Simulation summary

- wurtzite silicon carbide, from an initial WZ structure: GFN1-xTB (tight binding) volume 11.3 Å³/atom; vs observed: volume 10.34 Å³/atom (diffraction)
- Al6CoIr5 (space group No. 65), under uniaxial strain of +2% in the [100] direction, other dimensions fixed: PBE net magnetic moment 0.06 μB/atom
- Bi4PO4Cl (space group C2/m), -3% biaxial strain in the (001) plane: MACE-MPA-0 (machine-learned potential) volume 19.5 Å³/atom
- MoWSe2Te2 (space group No. 8), under uniaxial strain of +2.4% in the [010] direction: rev-vdW-DF2 hole mass (harmonic mean over directions) 1.297 m_e, energy relative to the unstrained cell 5.379 meV/atom, uniaxial stress, positive in tension 3.082 GPa
- MoTaSTe3 (space group No. 156), under uniaxial strain of -3.6% in the [1-100] direction, other dimensions fixed: rev-vdW-DF2 mean distance to the nearest neighbour 2.633 Å, shortest distance from S to its first shell of neighbours 2.447 Å, longest distance from S to its first shell of neighbours 2.479 Å
- In2PAs (space group No. 216): HSE06 theoretical band gap 0.85 eV
- InGaPSb (space group No. 160), under uniaxial strain of +1.6% in the [0001] direction, other dimensions fixed: LAK energy relative to the unstrained cell 2.519 meV/atom, uniaxial stress, positive in tension 1.763 GPa
- WTa2Ge6 (space group No. 21): RPBE volume 16.6 Å³/atom
- GeSiO4 (space group No. 65), under uniaxial strain of +1% in the [100] direction: HSE06 theoretical band gap 4.32 eV
- palladium: r2SCAN density of states within about 0.2 eV of the Fermi level 2.134 states/eV per atom, mean Fermi velocity 2.801 10⁵ m/s
- Al2GaN3 (space group No. 71): r2SCAN theoretical band gap 3.36 eV; vs observed: Al2GaN3 (alloy, P63mc): band gap 4.87 eV (film, optical transmittance and reflectance)
- SnTi2SiO8 (space group No. 47), external pressure of 8 GPa: rigid-ion Morse (force field) volume 10.0 Å³/atom